Within PET-OMAD-S (machine-learned potential), YInN$_{2}$ (No. 166) is found to have a bulk elastic modulus of 166 GPa. NaCuTa$_{2}$O$_{6}$ (No. 146) (pressurized to 2 GPa) was studied in PBE, where its electron band mass equals 0.61 m_0. Within PBEsol, Sn$_{4}$Si$_{4}$C$_{5}$Ge$_{3}$ (No. 6) (-0.75% (100) biaxial strain) is found to have a V/N of 16.6 Å^3/atom. TiAu$_{3}$Al$_{8}$ (No. 21) was studied in MACE-MPA-0 (machine-learned potential), where its heat of formation equals -0.15 eV per atom. MoMn (No. 65) ([100] axis strained uniaxially by -0.5%) was studied in PBEsol, where its net magnetization equals 0.66 μ_B/atom. SnGe2Si7 (R3m) was studied in GFN1-xTB (tight binding), where its G$_{VRH}$ equals 34.80 GPa, its Hill Young's modulus E$_{H}$ equals 90.75 GPa, its C11 equals 126.7 GPa, its C12 equals 54.22 GPa, its C13 equals 46.64 GPa and its C33 equals 145.4 GPa. TlInV$_{2}$O$_{6}$ (No. 148) (ordering with R$\bar{3}$ symmetry, 100% of pairs unlike) was studied in PBEsol (remark: doubtful), where its electron band mass equals 8.89 m_0. Within r2SCAN, manganese metagermanate (No. 161) is found to have a net magnetization of 0.00 μ_B/atom. Within PBE, a 2D sheet of ordered InSe$_{0.5}$S$_{0.5}$ (+1% in-plane biaxial strain) is found to have a hole effective mass (harmonic mean over directions) of 3.756 m_0. Within r2SCAN, ordered Ta$_{0.5}$Nb$_{0.5}$P (No. 187) (pressurized to 16 GPa) is found to have a ΔV/V$_{0}$ of -6.826 %. Within PBEsol, CsRbBi2F8 (P2/m) (-1% biaxial strain in the (010) plane) is found to have a lattice parameter a of 7.171 Å, a unit cell dimension b of 4.212 Å, a unit cell dimension c of 7.797 Å, a theoretical density of 5.842 g/cc, an average distance from each atom to its closest neighbor of 2.392 Å and a shortest F–neighbor distance in the first coordination shell of 2.225 Å. SrTiO3 (Amm2) was studied in PBEsol, where its calculated lowest direct band-gap energy E$_{dir}$ equals 2.480 eV. Measurements on SrTiO3 (cubic perovskite) find a smallest direct gap of 3.75 eV (298 K, Gamma-Gamma). PtNiSi$_{2}$ (No. 31) ([100] axis strained uniaxially by +1%) was studied in PBEsol, where its maximum first-shell bond length around nickel equals 2.798 Å and its average lateral strain equals -0.396 %. Within RPBE, rubidium iodide (No. 225) (at the lattice parameters of KI) is found to have a hole effective mass (harmonic mean over directions) of 1.216 m_0. Ag2TlVF7 (Imma) was studied in PBE+U, where its V/N equals 17.1 Å^3/atom. Na5InSe2S2 (P21) (+1% uniaxial strain along [001], other dimensions held) was studied in PBEsol, where its calculated band gap E$_{g}$ equals 1.67 eV. Within r2SCAN, TiCo$_{2}$Cu (No. 156) is found to have a calculated band gap E$_{g}$ of 0.00 eV. Within PBEsol, TiSi2O6 (C2) (+1% biaxial strain in the (100) plane) is found to have a static ε$_{r}$ of 5.5. BiI (Fm-3m) was studied in r2SCAN+rVV10, where its V/N equals 37.0 Å^3/atom. Experimentally, BiI (C2/m) has a volume of 39.31 Å³/atom (diffraction). InBP$_{2}$ (No. 115) was studied in PBEsol, where its G$_{VRH}$ equals 55.69 GPa, its Hill Young's modulus E$_{H}$ equals 141.1 GPa, its C11 equals 177.5 GPa, its C12 equals 39.40 GPa, its C13 equals 70.27 GPa and its C33 equals 201.3 GPa. Within PBE0, 2H-tin(IV) sulfide (No. 164) ([11$\bar{2}$0]–[1$\bar{1}$00] shear strain: +3%) is found to have a calculated band gap E$_{g}$ of 2.54 eV. In the lab, unstrained SnS2 (hexagonal, P-3m1) shows a band gap of 2.3 eV. Within WC, RuNiCuAl (No. 99) ([001] axis strained uniaxially by +2%) is found to have a mean density of states in a window of roughly ±0.2 eV centred on E$_{F}$ of 0.980 states/eV per atom, a mean Fermi speed of 2.631 10⁵ m/s, an E(ε) − E(0) of 1.413 meV atom⁻¹ and a uniaxial stress (tension positive) of 1.972 GPa. BaZn$_{2}$PAs (No. 156) was studied in MACE-MPA-0 (machine-learned potential), where its V/N equals 23.7 Å^3/atom. NiAl$_{2}$ (No. 164) was studied in LDA, where its V/N equals 12.9 Å^3/atom. Within EAM (force field), ordered W$_{0.5}$Mo$_{0.5}$ (No. 65) (+1.6% (100) biaxial strain) (remark: without LO-TO splitting) is found to have a maximum zone-center phonon frequency (no LO-TO splitting) of 254 1/cm. Cd$_{5}$Sn (No. 155) was studied in PET-OMat-S (machine-learned potential) (remark: without LO-TO splitting), where its maximum zone-center phonon frequency (no LO-TO splitting) equals 99 1/cm. Within PBE+SOC, a 2D sheet of TaMoSe$_{4}$ (at the lattice parameters of TaMoS$_{4}$) is found to have a work function Φ of 5.32 eV. Ti$_{5}$CN$_{4}$ (No. 12) (-2% (001) biaxial strain) was studied in PBEsol, where its maximum first-shell bond length around titanium equals 2.143 Å and its relative change in the (001) interplanar spacing equals 1.069 %. Within PBE+D3(BJ), ordered AlTe$_{0.25}$Se$_{0.5}$S$_{0.25}$ (No. 156) ([1$\bar{1}$00] axis strained uniaxially by -0.8%) is found to have a hole effective mass (harmonic mean over directions) of 0.307 m_0, an E(ε) − E(0) of 0.424 meV atom⁻¹ and a uniaxial stress (tension positive) of -0.653 GPa. Within r2SCAN, NiRu (No. 166) (+1.2% (0001) biaxial strain) is found to have a mean density of states in a window of roughly ±0.2 eV centred on E$_{F}$ of 1.429 states/eV per atom, a mean Fermi speed of 3.218 10⁵ m/s, an E(ε) − E(0) of 6.007 meV atom⁻¹ and an average in-plane stress (tensile positive) of 6.561 GPa. Within HSE06, Na2YAuCl6 (Fm-3m) (at 6 GPa) is found to have a calculated band gap E$_{g}$ of 2.85 eV. BiCoS$_{3}$ (No. 99) was studied in rev-vdW-DF2, where its theoretical density equals 6.107 g/cc, its average distance from each atom to its closest neighbor equals 2.315 Å, its lattice parameter a equals 4.263 Å, its unit cell dimension c equals 5.448 Å and its average distance from the Bi site to its 4 nearest neighbors equals 2.798 Å.